Calculated properties

| formula | space group | system | measured | theory | remark | highest optical phonon frequency at Γ [cm⁻¹] |
|---|---|---|---|---|---|---|
| BaHOI | P63mc, hexagonal | at a pressure of 1.5 GPa | - | r2SCAN+D4 | without LO-TO splitting | 3724 |
| VAg | P4/nmm, tetragonal | - | - | HSE | without LO-TO splitting | 326 |
| GaAl3N3P | Cm, monoclinic | - | - | GGA-PBEsol | without LO-TO splitting | 638 |
| LiNO3 | R-3c, rhombohedral | - | highest zone-centre phonon 1385 cm⁻¹ (single crystal, polarized Raman spectroscopy) | SevenNet-l3i5 (machine-learned potential) | without LO-TO splitting | 1351 |
| AgGaSTe | Cc, monoclinic | - | - | r²SCAN | without LO-TO splitting | 326 |
| spinel Mg2GeO4 | - | at a pressure of 9 GPa | Mg2GeO4 (Fd-3m) at ambient pressure: highest zone-centre phonon 777 cm⁻¹ (powder, Raman) | rigid-ion Morse (force field) | without LO-TO splitting | 929 |
| CuGeBi | P3m1, trigonal | - | - | r²SCAN | without LO-TO splitting | 212 |
| WZ AlAs | - | - | AlAs (zinc blende, F-43m): highest zone-centre phonon 363 cm⁻¹ (Raman) | r²SCAN | without LO-TO splitting | 365 |
| SrMgZnGa2 | I-4m2 | at 2 GPa | - | PET-OMat-S (machine-learned potential) | without LO-TO splitting | 244 |
| SrMg4Sc | F-43m, cubic | uniaxially strained by +0.8% along [110] | - | PET-OMat-S (machine-learned potential) | without LO-TO splitting | 305 |
| SrSn5Te6 | C2/m, monoclinic | - | - | GGA-PBEsol | without LO-TO splitting | 131 |
| Rb2NaAgTiTe4 | C222, orthorhombic | - | - | MACE-MPA-0+D3(BJ) (machine-learned potential) | without LO-TO splitting | 272 |